Computed values

RPBE gives trigonal Co5Cu in P-3m1, No. 164 (biaxially strained by +1.6% in the (0001) plane) a magnetic moment per atom of 1.39 μB per atom. HSE06@PBE predicts that monoclinic ordered Sn1.5Ge1.5N4 in C2, No. 5 ([100] axis strained uniaxially by +1%) has a calculated energy gap of 1.79 eV. PBEsol predicts that trigonal YGaN2 in P3m1, No. 156 (remark: doubtful) has a mean high-frequency relative permittivity of 7.381 and a mean long-wavelength refractive index of 2.717. PBE predicts that trigonal ordered Ga0.5Al0.5N in P3m1, No. 156 (biaxially strained by -3% in the (0001) plane) has a length of lattice vector a of 3.077 Å, a cell length c of 15.64 Å, a density ρ of 4.845 g cm⁻³, an average nearest-neighbor distance ⟨dNN⟩ of 1.897 Å, a shortest bond length from Ga to its first coordination sphere of 1.915 Å and a d_max from Ga to its first coordination shell of 1.973 Å. AM05 predicts that rock-salt CaS in Fm-3m has a static dielectric constant of 12.0. When it is measured, the static permittivity is 9.3. PET-OMat-S (machine-learned potential) gives tetragonal MnCoNi6 in P4/mmm, No. 123 an average volume per atom of 11.1 Å³/atom. PBEsol predicts that LuNi4Sn in F-43m has a length of lattice vector a of 6.892 Å, a density ρ of 10.72 g cm⁻³, an average nearest-neighbor distance ⟨dNN⟩ of 2.574 Å, a shortest bond length from Ni to its first coordination sphere of 2.432 Å and a d_max from Ni to its first coordination shell of 2.441 Å. Measurements on it find a = 6.981 Å (diffraction). PET-OMAD-S (machine-learned potential) gives rhombohedral InGa2AlSb4 in R3m, No. 160 (biaxially strained by -1% in the (11-20) plane) a strain-induced change in total energy of 1.743 meV/atom and a mean in-plane normal stress in the tension-positive convention of -0.937 GPa. PBEsol gives sillimanite (Al2SiO5) ((100)-plane biaxial strain: +3%, cell clamped out of plane) a calculated direct band gap of 4.643 eV. Experiment gives unstrained Al2SiO5 (Pnma) a band gap of 9.1 eV (single crystal, XPS valence edge plus core-level electron energy loss onset). optB88-vdW gives rhombohedral La2WS6 in R-3, No. 148 (P = 4.5 GPa) (remark: doubtful) a N(E) within ~0.2 eV of EF of 0.193 states/eV per atom. PBEsol predicts that orthorhombic CdSnH3F3 in Pmmm, No. 47 has a calculated energy gap of 0.00 eV. PBEsol predicts that rhombohedral Ti3VO6 in R3, No. 146 has an E_f of -2.88 eV per atom. PBEsol gives Fe5Ni in Cmmm (+6.75% shear strain between [100] and [010]) a N(E) within ~0.2 eV of EF of 0.916 states/eV per atom, a spin polarisation near the Fermi level of -47.80 % and a highest spin magnetic moment among all atomic sites of 2.741 μB. LDA predicts that cubic PtIn4 in Im-3m, No. 229 has a softest optical mode frequency at q = 0 (negative if unstable) of -39.68 cm⁻¹. rev-vdW-DF2 gives triclinic H2SeO3 in P1, No. 1 (P = 2 GPa) a harmonic mean of the directional hole effective masses of 2.230 m_0. PBEsol+U predicts that tetragonal Pb2TiSnO6 in P4/mmm, No. 123 (remark: doubtful) has an electron effective mass of 0.43 m_0. PBEsol gives orthorhombic ordered Mg0.25Zn0.75O in Amm2, No. 38 an E_f of -1.77 eV per atom. PBE gives Co4NiSi10 in R-3m (-4.5% biaxial strain in the (10-10) plane) an average volume per atom of 12.3 Å³/atom. revPBE+D3 predicts that hexagonal indium(II) telluride in P-6m2, No. 187 has a calculated energy gap of 0.27 eV. As measured, InTe (tetragonal TlSe-type, I4/mcm) has a band gap of 0.4 eV (77 K, scanning tunnelling spectroscopy). PBEsol gives orthorhombic WTiO4 in Cmmm, No. 65 (biaxially strained by +0.75% in the (001) plane) a d_max from Ti to its first coordination shell of 2.008 Å and an out-of-plane strain normal to (001) of -0.628 %. PBE predicts that monoclinic ordered TiGe0.25Si1.75 in C2, No. 5 has a N(E) within ~0.4 eV of EF of 0.368 states/eV per atom. revPBE gives tetragonal Hf2Au in I4/mmm, No. 139 (biaxially strained by +1.5% in the (001) plane) a softest optical mode frequency at q = 0 (negative if unstable) of 82.00 cm⁻¹. PBE predicts that tetragonal CoNiP2 in P4/mmm, No. 123 (remark: doubtful: it includes the strain energy of another functional's geometry) has an E_f of -0.01 eV per atom. LDA gives tetragonal VTaO4 in I4_1md, No. 109 (biaxially strained by -2% in the (001) plane) a calculated energy gap of 0.00 eV.